DFT results

compound, symmetry, case, theory, remark, result, expt.
hexagonal WC, P-6m2, at 12 GPa, DFT (r2SCAN), -, cell volume per atom 10 Å³ per atom, WC (P-6m2) at ambient pressure: volume 10.38 Å³/atom (diffraction)
GeSiO4, "Cmmm, orthorhombic", -, SevenNet-l3i5 (machine-learned potential), -, lowest zone-centre optic mode frequency (negative when imaginary) 190.1 cm^-1, -
La2RuVO6, P4/mmm, -, DFT-PBE, doubtful, D(E) averaged from about 0.2 eV below to about 0.2 eV above EF 0.479 states/eV per atom; maximum local spin moment 1.302 Bohr magnetons, -
ZrTaSi2, "R-3m, rhombohedral", -, DFT-PBE, -, ⟨ρλ⟩ (orientational average) 13.04 10⁻¹⁶ Ω m²; basal-plane ρλ 12.87 10⁻¹⁶ Ω m²; ρλ along the c-axis 13.39 10⁻¹⁶ Ω m²; VRH Poisson's ratio 0.315; longitudinal wave velocity of the polycrystalline aggregate 5.316 km s⁻¹; polycrystalline shear wave velocity 2.761 km s⁻¹, -